Computed values

Within optB88-vdW, SrTe (P63/mmc) (at 6 GPa) is found to have a computed minimum vertical band gap of 1.833 eV. When SrTe (Fm-3m) at ambient pressure is measured, the smallest direct gap is 3.6 eV (optical spectroscopy).

HfTiPd2Cu2Al2 (P-4m2) was studied in vdW-DF-C09 (remark: doubtful: it includes the strain energy of another functional's geometry), where its formation energy per atom equals -0.6 eV atom⁻¹.

FrAuSe (Cmcm) was studied in r2SCAN+D3(BJ)-ATM, where its formation energy per atom equals -0.8 eV atom⁻¹.

Within GGA-PBEsol, NaAlSnTe4 (I-4) (remark: doubtful) is found to have a hole effective mass (harmonic mean over directions) of 1.054 m₀.

In3TaS4 (I-43m) was studied in GGA-PBEsol (remark: doubtful), where its hole effective mass (harmonic mean over directions) equals 1.796 m₀.

Within GGA-PBEsol, A15 triniobium germanide (Pm-3n) (+3% uniaxial strain along [001], other dimensions held) is found to have a softest optical mode frequency at q = 0 (negative if unstable) of -38.64 1/cm.

SrGaP (P3m1) was studied in GGA-PBEsol, where its shear modulus (VRH average) equals 28.91 GPa, its Hill-averaged Young's modulus equals 72.04 GPa, its c11 equals 93.70 GPa, its c12 equals 26.93 GPa, its c13 equals 32.68 GPa and its c33 equals 60.14 GPa.

NiGa2O4 (P-3m1) was studied in vdW-DF2 (remark: doubtful: it includes the strain energy of another functional's geometry), where its formation energy per atom equals -1.6 eV atom⁻¹.

CsRb2Au3Br6 (C2/m) was studied in MS-B86bl (remark: doubtful: it includes the strain energy of another functional's geometry), where its formation energy per atom equals -1.0 eV atom⁻¹.

D022 vanadium trialuminide (+0.8% uniaxial strain along [100]) was studied in r²SCAN, where its softest optical mode frequency at q = 0 (negative if unstable) equals 228.0 1/cm.

Within PET-OMAD-S (machine-learned potential), Y2PtAu (Amm2) is found to have a volume per atom of 22 Å^3/atom.

Within DFT-LDA, Y2VCu3 (R-3m) (on the lattice of Y2VIr3) is found to have a magnetic moment per atom of 0.4 Bohr magnetons per atom.

Co3IrGe4 (Pm) was studied in r²SCAN, where its average distance from Co to its 6 nearest neighbors equals 2.401 Å and its average distance from Ir to its 6 nearest neighbors equals 2.500 Å.

Cd2Ga2O5 (R3m) was studied in SCAN+rVV10 (remark: doubtful: the gap is so narrow that the bands may be inverted), where its average electron effective mass equals 0.13 m₀.

Within HSE, Sr2CdBi2 (Cmc21) is found to have a softest optical mode frequency at q = 0 (negative if unstable) of 41.62 1/cm.

Within DD-PBE0, CaAu2SiSTe3 (Cm) is found to have a computed minimum vertical band gap of 1.168 eV.